r²SCAN predicts that PtRhTa (space group Pnma) has a shear modulus of elasticity of 103 GPa and an E of 275 GPa.
r²SCAN gives Pt2ReW (space group Cmcm) a shear modulus of elasticity of 153 GPa and an E of 398 GPa.
r²SCAN gives orthorhombic LaFeO3 (space group Pnma) a shear modulus of elasticity of 81 GPa and an E of 211 GPa. Experimentally, it has a Young's modulus of 213 GPa (ceramic).
r²SCAN gives β-niobium subnitride a shear modulus of elasticity of 134 GPa and an E of 346 GPa.
GGA-PBE gives cubic caesium sodium bismuth chloride a shear modulus of elasticity of 8.8 GPa and an E of 23 GPa.
r²SCAN predicts that InCuNiMn (space group F-43m) has a shear modulus of elasticity of 43 GPa and an E of 116 GPa.
r²SCAN gives ZnNiSrP2 (space group P4/nmm) (without spin polarization) a shear modulus of elasticity of 29 GPa and an E of 78 GPa.
r²SCAN predicts that ThGe2 (space group Cmmm) has a shear modulus of elasticity of 55 GPa and an E of 137 GPa.
GGA-PBE predicts that MoIrO4 (space group P-421m) has a shear modulus of elasticity of 90 GPa and an E of 240 GPa.
r²SCAN predicts that chromium diboride (space group R-3m) (without spin polarization) has a shear modulus of elasticity of 255 GPa and an E of 596 GPa. Experimentally, CrB2 (P6/mmm) has a shear modulus of 175 GPa (single crystal, 300 K, rectangular parallelepiped resonance) and a Young's modulus of 422.5 GPa (single crystal, 300 K, rectangular parallelepiped resonance).
r²SCAN predicts that RbNbO3 (space group P4mm) has a shear modulus of elasticity of 32 GPa and an E of 83 GPa.
r2SCAN+U predicts that Al3CoO6 (space group R3) has a shear modulus of elasticity of 166 GPa and an E of 409 GPa.
r2SCAN+rVV10 gives cubic indium monophosphide (space group F-43m) a shear modulus of elasticity of 34 GPa and an E of 88 GPa. Experimentally, it has a shear modulus of 34 GPa and a Young's modulus of 86 GPa.
r²SCAN gives Pd2MgGd (space group Fm-3m) a shear modulus of elasticity of 19 GPa and an E of 55 GPa.
r2SCAN+rVV10 predicts that Rb2S (space group P-62m) has a shear modulus of elasticity of 10 GPa and an E of 25 GPa.
r2SCAN+rVV10 predicts that Pt4Se3S (space group P-42m) has a shear modulus of elasticity of 25 GPa and an E of 71 GPa.
r²SCAN predicts that Pt3Zn2O8 (space group R3m) has a shear modulus of elasticity of 47 GPa and an E of 119 GPa.
r²SCAN gives dilithium oxalate (space group P21/c) a shear modulus of elasticity of 31.4 GPa and an E of 78 GPa.
r²SCAN gives L12 Mg3In (space group Pm-3m) a shear modulus of elasticity of 24 GPa and an E of 60 GPa.
r2SCAN+rVV10 gives BaAg2CsTe4 (space group I4mm) (without spin polarization) a shear modulus of elasticity of 15 GPa and an E of 39 GPa.
r²SCAN gives NbTiMgB6 (space group P-6m2) a shear modulus of elasticity of 229 GPa and an E of 520 GPa.
r2SCAN+rVV10 gives BaHgTe2 (space group Pnma) a shear modulus of elasticity of 12 GPa and an E of 32 GPa.
r²SCAN predicts that In3Cs2 (space group I4/mmm) has a shear modulus of elasticity of 12 GPa and an E of 30 GPa.
r²SCAN gives PtMg (space group P4/mmm) a shear modulus of elasticity of 66.6 GPa and an E of 172 GPa.